Crystal & Space group & Case & Functional & Remark & Result & experimental value \\
\hline
VMoC & I-4m2, No. 119 & - & PBEsol & - & N(E) within ~0.2 eV of EF 0.704 states/eV per atom & - \\
KLaZrTiO₆ & P2/m, No. 10 & at 6 GPa & HSE06 & - & theoretical min. direct gap 4.011 eV & - \\
VFeP₂S₆ & C2, No. 5 & at 3 GPa & rVV10 & - & theoretical band gap 0.32 eV & - \\
Pb₂SnNbO₆ & P4/mmm, No. 123 & - & PBEsol & - & V/N 13.5 Å³/atom & - \\
SnGe & F-43m & +0.75% shear strain between [110] and [001] & PBE & - & N(E) within ~0.2 eV of EF 0.055 states/eV per atom; strain energy Es 0.154 meV/atom; stress in shear 0.233 GPa & - \\
Pb3SnTi2O9 & Cmmm & at 1.5 GPa & PBEsol & doubtful & mh* (harmonic average over directions) 0.482 m_e & - \\
TiVGeSi₃ & C2, No. 5 & - & PBE & - & N(E) within ~0.2 eV of EF 0.345 states/eV per atom & - \\
KH2PO3S & Cm & +1% biaxial strain in the (010) plane & PBEsol & - & softest optical mode frequency at q = 0 (negative if unstable) 78.89 cm⁻¹; average ε∞ 2.772; static refractive index n(0) averaged over directions 1.665 & - \\
ZrOSe & F-43m & on the lattice of ZrOS & PBE0@PBE & - & theoretical band gap 2.96 eV & - \\
L12 Fe₃Pt & - & - & PBE & - & N(E) within ~0.2 eV of EF 1.101 states/eV per atom; spin polarisation near the Fermi level -68.91 %; maximum atom-resolved spin moment 2.847 Bohr magnetons & ordered moment = 2.7 μB (for Fe) \\
InGaO₃ & R3c, No. 161 & +1% (10-10) biaxial strain & PBEsol & - & V/N 11.2 Å³/atom & unstrained InGaO3 (P63/mmc): volume = 11.42 Å³/atom (diffraction) \\
Co₃Ni₂Si₁₀ & Immm, No. 71 & - & LAK & doubtful: it includes the strain energy of another functional's geometry & formation enthalpy -0.22 eV atom⁻¹ & - \\
HfSiO₄ & P-4m2, No. 115 & - & MACE-MPA-0 (machine-learned potential) & without LO-TO splitting & highest Γ-point phonon frequency 756 cm⁻¹ & HfSiO4 (I41/amd): highest zone-centre phonon = 1018 cm⁻¹ (Raman spectroscopy) \\
Rb₂Fe₂P₂O₉ & P-1, No. 2 & - & PBE+U & - & magnetic moment 0.00 μB per atom & - \\
α-quartz SiO2 & P3221 & - & PBEsol & - & Voigt–Reuss–Hill shear modulus 34.80 GPa; E_VRH 80.66 GPa; second-order elastic constant C11 70.37 GPa; second-order elastic constant C12 18.40 GPa; second-order elastic constant C13 17.52 GPa & shear modulus = 45 GPa (quartz, isotropic polycrystalline average), Young's modulus = 95.6 GPa (single crystal, Hill average of measured single-crystal constants), C11 = 86.74 GPa (quartz, single crystal, 298 K), C12 = 6.7 GPa (α (trigonal), single crystal, 298 K), C13 = 11.93 GPa (α-quartz) \\
KCrF4 & Fd-3m & - & PBE+U & - & lattice constant a 10.86 Å & - \\